TiAu2 (I4/mmm) by DFT (PBE) => a-axis length 3.463 Å, unit-cell edge length c 8.615 Å [measured: a = 3.419 Å]
chalcopyrite AgAlTe₂ by PBE0 => a-axis length 6.382 Å, unit-cell edge length c 12.087 Å [measured: a = 6.309, c = 11.85 Å (chalcopyrite, 298 K)]
alpha-CdSO₄ by vdW-DF-cx => a-axis length 6.565 Å, cell length b 4.707 Å, unit-cell edge length c 4.740 Å [measured: a = 6.558, b = 4.698, c = 4.719 Å (diffraction, on the paper's own axes)]
LaB₄ (P4/mbm) by RPBE => a-axis length 7.354 Å, unit-cell edge length c 4.208 Å [measured: a = 7.32, c = 4.181 Å (tetragonal)]